Computed values

rock-salt tin telluride
functional: PET-OMAD-S (machine-learned potential)
V/N: 31.0 A^3/atom
observed: volume 31.55 Å³/atom (diffraction)